First-principles data

Q: What does revTPSS give for Li1 Na1 S2 in P6₃/mmc, No. 194 (+1.5% isotropic strain within the (0001) plane)?
A: The E_strain is 1.868 meV per atom and the mean in-plane stress (negative in compression) is 1.158 GPa.

Q: What does r2SCAN+rVV10 give for Al2 Ge2 O5 in P3̄m1, No. 164?
A: The formation energy per atom is -1.87 eV per atom.

Task: estimate the DFT-PBE result for NiTa2 in Fm-3m.
Answer: lowest zone-center optical phonon frequency (negative if imaginary) 152.2 cm⁻¹

Task: estimate the DFT (LDA) result for wurtzite MgO in P63mc (-0.8% uniaxial strain along [11-20]).
Answer: E_strain 0.284 meV per atom and tension-positive uniaxial stress -0.971 GPa

Q: What does DFT-PBE give for Zr2TiNiSi4 in Pm (-1% uniaxial strain along [010])?
A: The average volume per atom is 15.6 Å3/atom.

Q: What does rev-vdW-DF2 give for Pb1 Se3 Si1 in R3m, No. 160 (+0.8% isotropic strain within the (0001) plane)?
A: The average volume per atom is 25.1 Å3/atom.

Task: estimate the PET-OMAD-S (machine-learned potential) result for Cl4 K2 Pd1 in P4/mmm, No. 123 (+3.6% (100) biaxial strain, out-of-plane dimension fixed).
Answer: E_strain 6.976 meV per atom and mean in-plane stress (negative in compression) 0.988 GPa

Task: estimate the HSE06@PBE result for Al2 B1 N6 Y3 in P3m1, No. 156.
Answer: calculated E_g 2.79 eV

Task: estimate the SevenNet-0 (machine-learned potential) result for wurtzite CdTe in P6₃mc, No. 186 (under uniaxial strain of +0.5% in the [11̄00] direction).
Answer: E_strain 0.076 meV per atom and tension-positive uniaxial stress 0.137 GPa

Q: What does DFT-PBEsol give for Ni1 Pd1 Pt1 Ru1 in Pmmm, No. 47 (using the RuCoPtNi cell parameters)?
A: The near-Fermi-level density of states (DOS, window half-width ≈ 0.2 eV) is 1.316 states/eV per atom, the mean Fermi speed is 3.319 10⁵ m/s and the largest local magnetic moment (spin contribution) is 0.001 μB.

Q: What does MACE-MPA-0+D3(BJ) (machine-learned potential) give for InGaSe2 in R3m?
A: The C44 is 13.87 GPa and the Poisson's ratio from the Hill-averaged bulk and shear moduli is 0.255.

Task: estimate the HSE06@PBE result for O6 Si2 Sr1 Zn1 in C2/c, No. 15 (using the CaZnSi₂O₆ cell parameters).
Answer: calculated lowest direct bandgap 6.516 eV

Q: What does DFT-PBEsol give for Hg1 Os4 Pb1 in P6̄m2, No. 187?
A: The average volume per atom is 16.5 Å3/atom.

Task: estimate the DFT (r2SCAN) result for Lu1 O8 Sc1 Ta2 in Cm, No. 8 (under uniaxial strain of -1% in the [100] direction).
Answer: average volume per atom 14.3 Å3/atom

Task: estimate the MACE-MPA-0 (machine-learned potential) result for Ca1 Co5 Ni5 Zr1 in Cmm2, No. 35.
Answer: lowest zone-center optical phonon frequency (negative if imaginary) -38.71 cm⁻¹

Q: What does HSEsol give for O2 Ti1 in P3₁21, No. 152 (under uniaxial strain of +0.8% in the [11̄00] direction)?
A: The calculated E_g is 4.94 eV.
In experiments on unstrained O2 Ti1 (anatase, I41/amd), the band gap is 3.2 eV (bulk).

Q: What does DFT-PBEsol give for ilmenite-type MgSiO₃ (under uniaxial strain of +1% in the [0001] direction)?
A: The E_strain is 0.877 meV per atom and the tension-positive uniaxial stress is 3.219 GPa.

Q: What does PET-MAD-S 1.6 (machine-learned potential) give for B2 Cu1 Na1 Te4 in I422, No. 97?
A: The average volume per atom is 22.2 Å3/atom.

Task: estimate the PET-OMAD-S (machine-learned potential) result for cubic CsSnI₃ in Pm3̄m, No. 221.
Answer: isotropic shear modulus μ (Hill approximation) 6.93 GPa, E_VRH 17.80 GPa, C11 40.52 GPa, C12 0.38 GPa and C44 2.74 GPa

Q: What does PBE0 give for Ge1 Sn1 Te2 in Cm, No. 8 (+0.75% isotropic strain within the (001) plane)?
A: The calculated E_g is 1.11 eV.

Task: estimate the GFN1-xTB (tight binding) result for In7P6As in Imm2 (remark: without LO-TO splitting).
Answer: highest phonon wavenumber at q = 0 (without LO–TO splitting) 350 cm⁻¹

Q: What does PBE+D3(BJ) give for Cd2 Cl3 Ge2 P3 in C2/m, No. 12?
A: The density ρ is 4.530 g/cm^3, the avg. NN distance r_NN is 2.514 Å, the unit-cell edge length a is 17.48 Å, the unit-cell edge length b is 3.641 Å, the unit cell dimension c is 6.710 Å and the cell angle beta (conventional cell) is 102.1 deg.

Q: What does DFT-PBEsol give for Hf2TiVO8 in Pm?
A: The average volume per atom is 18.3 Å3/atom.

Task: estimate the PBE+D3(BJ) result for Sc1 Te4 V1 in P6̄m2, No. 187.
Answer: formation energy per atom -0.51 eV per atom

Task: estimate the DFT-PBE result for Na3As-type K3As in P63/mmc.
Answer: isotropic shear modulus μ (Hill approximation) 5.88 GPa, E_VRH 15.33 GPa, C11 21.92 GPa, C12 12.50 GPa, C13 4.48 GPa and C33 29.55 GPa

Q: What does DFT (r2SCAN) give for TiTaC2 in Pmmn?
A: The average volume per atom is 10.6 Å3/atom.

Q: What does rev-vdW-DF2 give for Cu1 Ga1 O2 in Cmc2₁, No. 36 (+1.5% (001) biaxial strain, out-of-plane dimension fixed) (remark: doubtful)?
A: The near-Fermi-level density of states (DOS, window half-width ≈ 0.2 eV) is 0.141 states/eV per atom.

Task: estimate the rev-vdW-DF2 result for Au1 Br1 in P4₂/ncm, No. 138 (-1.6% isotropic strain within the (001) plane).
Answer: average volume per atom 27.4 Å3/atom
Experimentally, unstrained Au1 Br1 (P42/ncm) has a volume of 28.02 Å³/atom (diffraction).

Q: What does rVV10 give for Se1 Te3 W2 in P3̄m1, No. 164?
A: The average volume per atom is 25.2 Å3/atom.

Q: What does DFT-PBE give for InBi in Pm-3m?
A: The average volume per atom is 29.7 Å3/atom.
Experimentally, InBi (P4/nmm) has a volume of 29.88 Å³/atom (diffraction).

Task: estimate the SevenNet-0 (machine-learned potential) result for Nb1 O6 Pb2 Zr1 in P4/mmm, No. 123.
Answer: average volume per atom 14.4 Å3/atom

Q: What does PET-MAD-S 1.6+D3(BJ) (machine-learned potential) give for Ba1 Hf2 O6 Sr1 in P4/mmm, No. 123 (-1.5% isotropic strain within the (001) plane)?
A: The average volume per atom is 13.8 Å3/atom.